DFT results

Task: estimate the r2SCAN result for S3YZr2 (space group Immm).
Answer: net spin moment 0.00 Bohr magnetons per atom

Q: What does a fit to the RPA's screening (on r2SCAN's bands) give for Sr3Ga2P4 (space group C2/c)?
A: The screening wavenumber is 1.21 Å⁻¹.

Q: What does r2SCAN+rVV10 give for Li3LaGa2 (space group C2/m)?
A: The net spin moment is 0.00 Bohr magnetons per atom.

Q: What does r2SCAN give for Ti4NbN4 (space group I4/m)?
A: The E_surf for the lowest-energy termination of the most easily formed face in the N-rich limit is 1.64 J m⁻² and the electron work function for the energetically most favorable surface orientation and termination in the nitrogen-rich limit is 2.91 eV.

Task: estimate the r2SCAN result for La3OSn2 (space group Pnma).
Answer: atomic volume 30.9 Å³/atom

Q: What does r2SCAN give for the (100) surface of C3NTi4 (space group Pm-3m) (remark: on the Ti2CN side of (100), O next to Ti, H to C)?
A: The H2O dissociated-state energy with the fragments next to each other (r2SCAN meta-GGA) is -0.67 eV.

Task: estimate the r2SCAN result for the (103) surface of IrLa3Sn (space group Pnma).
Answer: specific surface energy 0.81 J m⁻²

Task: estimate the r2SCAN result for CGe2V4 (space group Pmma).
Answer: formation energy from the elements -0.31 eV per atom

Experiment gives BaSnO3 (Pm-3m) a smallest direct gap of 3.57 eV (cubic perovskite, single crystal, 300 K, STEM-EELS).
Q: What does QSGW give for cubic BaSnO3 (space group Pm-3m)?
A: The minimum direct band gap (QSGW) is 4.63 eV.

Q: What does r2SCAN give for the (101) surface of CGa2Ta4 (space group Pbam)?
A: The electron work function is 3.82 eV.

Task: estimate the r2SCAN result for a neutral missing oxygen atom in Ba3O5Sc2Te (space group P4/mmm) (oxygen-rich environment).
Answer: ΔE_f 6.67 eV

Task: estimate the r2SCAN result for Sr2Pt3CuSi4 (space group P-4m2).
Answer: net spin moment 0.00 Bohr magnetons per atom